DFT results

With r2SCAN+rVV10, we obtain for a 2D sheet of InC$_{12}$ (lattice parameters set to LiC$_{12}$ values) a density of states within about 0.2 eV of the Fermi energy of 0.136 states/eV per atom.
Calculations on Al4NAsSb2 (P3m1) (on the lattice of Ga4NAsSb2) with DFT-r2SCAN yield a density of states within about 0.2 eV of the Fermi energy of 0.133 states/eV per atom.
With DFT-HSE06, we obtain for Ti3RuZn2 (P4/mmm) a density of states within about 0.2 eV of the Fermi energy of 0.206 states/eV per atom.
Calculations on O'3-NaNiO$_{2}$ (C2/m, no. 12) ((001) plane strained biaxially by +1.5%) with DFT (LDA) yield a density of states within about 0.2 eV of the Fermi energy of 0.356 states/eV per atom, an average Fermi velocity of 1.425 10⁵ m/s, a spin polarization ratio near the Fermi energy of 91.59 %, a maximum spin magnetic moment on a single atom of 0.686 Bohr magnetons, an elastic strain energy of 4.042 meV per atom and a ⟨σ$_{∥}$⟩ (tension positive) of 4.618 GPa. In the lab, unstrained NaNiO2 (monoclinic Jahn-Teller distorted layered structure, C2/m) shows an ordered moment of 1 μB (powder, for Ni, neutron diffraction).
With MS-PBEl, we obtain for tetragonal TiW$_{7}$ (P4/mmm, no. 123) a density of states within about 0.2 eV of the Fermi energy of 0.378 states/eV per atom.
Calculations on cubic perovskite BaBiO$_{3}$ (under 2 GPa pressure) with DFT-HSE06 yield a density of states within about 0.2 eV of the Fermi energy of 0.119 states/eV per atom.
With DFT-PBEsol, we obtain for monoclinic Nb$_{4}$Ru$_{5}$Cu (C2/m, no. 12) a density of states within about 0.2 eV of the Fermi energy of 0.560 states/eV per atom, a polycrystalline shear modulus in the Voigt-Reuss-Hill approximation of 83.12 GPa, a Young's modulus (Voigt–Reuss–Hill average) of 224.2 GPa, a ν$_{H}$ of 0.349, a polycrystalline longitudinal elastic wave velocity v$_{l}$ of 5.863 km s⁻¹ and a polycrystalline transverse sound velocity of 2.824 km s⁻¹.
With v2-sregTM, we obtain for tetragonal PdNi$_{2}$Al (P4/mmm, no. 123) a density of states within about 0.2 eV of the Fermi energy of 0.670 states/eV per atom, an average Fermi velocity of 3.066 10⁵ m/s, a spin polarization ratio near the Fermi energy of -61.31 % and a maximum spin magnetic moment on a single atom of 0.380 Bohr magnetons.
With rev-vdW-DF2, we obtain for L12 Ni$_{3}$Si a density of states within about 0.2 eV of the Fermi energy of 0.566 states/eV per atom, an average Fermi velocity of 1.469 10⁵ m/s, a polycrystalline shear modulus in the Voigt-Reuss-Hill approximation of 107.4 GPa, a Young's modulus (Voigt–Reuss–Hill average) of 277.2 GPa, a C11 of 324.1 GPa and a C12 of 168.9 GPa. Experiment gives Ni3Si (Pm-3m) a Young's modulus of 139.3 GPa.
With DFT-r2SCAN, we obtain for tetragonal Nb$_{4}$CrMn$_{3}$ (P4/mmm, no. 123) a density of states within about 0.2 eV of the Fermi energy of 0.842 states/eV per atom, a spin polarization ratio near the Fermi energy of -10.89 % and a maximum spin magnetic moment on a single atom of 2.210 Bohr magnetons.
With OFR2, we obtain for monoclinic PdPtB (P2/m, no. 10) a density of states within about 0.2 eV of the Fermi energy of 0.262 states/eV per atom.
With DFT-PBEsol, we obtain for hexagonal YNiPb (P6$_{3}$/mmc, no. 194) a density of states within about 0.2 eV of the Fermi energy of 0.543 states/eV per atom, a polycrystalline shear modulus in the Voigt-Reuss-Hill approximation of 38.17 GPa, a Young's modulus (Voigt–Reuss–Hill average) of 100.3 GPa, a C11 of 160.6 GPa, a C12 of 108.6 GPa and a C13 of 54.66 GPa.